Calculated properties

Th2V2Fe15 [R-3m]
functional: r²SCAN
ρ_calc: 8.59 g cm⁻³
cohesive energy per atom: 4.80 eV per atom
density of states at the Fermi energy: 0.82 per eV per atom

FeSrO2F [Imma, No. 74]
functional: r²SCAN
volume per atom: 12.3 Å3/atom

iron oxide (FeO2) [Fddd, No. 70]
functional: r²SCAN+U
highest magnetic moment on any atom: 3.27 μ_B
μ_0M: 0.00 T
E(lowest non-FM order) − E(FM): -172 meV per magnetic atom

CrIn2AsTe3 [R3m, No. 160]
functional: r²SCAN
ρ_calc: 5.72 g cm⁻³
decomposition energy ΔE_d (compound minus competing phases): 28 meV per atom
cohesive energy per atom: 2.98 eV per atom

SrTc2O8 [P-3m1], no spin
functional: GGA-PBE
volume per atom: 22.7 Å3/atom

zirconium oxide (Zr15O2) [P-31m, No. 162]
functional: r²SCAN
ρ_calc: 6.54 g cm⁻³
decomposition energy ΔE_d (compound minus competing phases): 64 meV per atom
cohesive energy per atom: 6.01 eV per atom
density of states at the Fermi energy: 0.97 per eV per atom

LiSrSb [Pnma]
functional: r²SCAN+D3
ΔE_f: -1.16 eV per atom

Na3(HSO4)(SO4)·H2O [P1, No. 1]
functional: r²SCAN
net spin moment: 0.00 μB/atom

FeScIrO6 [P312]
functional: r²SCAN+U
remark: the magnetic order is undecided
net spin moment: 0.00 μB/atom

rubidium selenide (Rb2Se3) [Cmc21, No. 36]
functional: HSE
calculated smallest direct gap: 1.67 eV

K3ReH6 [Fm-3m]
functional: r²SCAN+rVV10
ρ_calc: 3.37 g cm⁻³
decomposition energy ΔE_d (compound minus competing phases): 169 meV per atom
cohesive energy per atom: 2.62 eV per atom

rhodium lead arsenide (Rh4PbAs3) [Imm2, No. 44]
functional: r²SCAN
ΔE_f: -0.46 eV per atom

nickel zirconium sulfide (NiZrS2) [P3m1, No. 156]
functional: r²SCAN
calculated band gap: 0.00 eV

Cs2InGaTe4 [I-42m]
functional: r²SCAN
volume per atom: 39.4 Å3/atom

SrRh2Sb2 [P4/nmm]
functional: GGA-PBEsol
net spin moment: 0.00 μB/atom

sodium manganese telluride (NaMnTe2) [Pc, No. 7]
functional: r²SCAN
highest magnetic moment on any atom: 4.22 μ_B
μ_0M: 0.00 T
abs(P(E_F)): 0.0 %
E(lowest non-FM order) − E(FM): -9 meV per magnetic atom

Mg38O38S3 [P2, No. 3]
functional: r²SCAN+rVV10
ρ_calc: 3.45 g cm⁻³
decomposition energy ΔE_d (compound minus competing phases): 30 meV per atom
cohesive energy per atom: 5.24 eV per atom

wurtzite ZnTe
functional: HSEsol
calculated smallest direct gap: 2.26 eV
ρ_calc: 5.72 g cm⁻³
decomposition energy ΔE_d (compound minus competing phases): 5 meV per atom
experiment: ZnTe (F-43m): density 5.636 g/cm³ (300 K); ZnTe (P63mc): band gap 2.3 eV (nanostructure, micro-photoluminescence of single nanowires at room temperature)

ReBaO3Cl3 [Cc, No. 9]
functional: r²SCAN+rVV10
ρ_calc: 4.45 g cm⁻³
cohesive energy per atom: 4.87 eV per atom

TaTlB2O6 [Ama2, No. 40]
functional: r²SCAN
net spin moment: 0.00 μB/atom

LuB3O6 [Pca21, No. 29]
functional: G0W0@r²SCAN, before the exciton
calculated fundamental gap from G0W0 without electron–hole interaction: 8.88 eV

Pt2Al2Sn [P63/mmc]
functional: r²SCAN
ΔE_f: -0.84 eV per atom

sodium tantalum oxide (NaTaO3) [Fddd, No. 70]
functional: r²SCAN
ρ_calc: 6.37 g cm⁻³
cohesive energy per atom: 6.33 eV per atom
experiment: NaTaO3 (Pnma): density 7.127 g/cm³ (single crystal)

K3OBr [Pm-3m]
functional: r²SCAN
ρ_calc: 2.53 g cm⁻³
decomposition energy ΔE_d (compound minus competing phases): 1 meV per atom
cohesive energy per atom: 2.85 eV per atom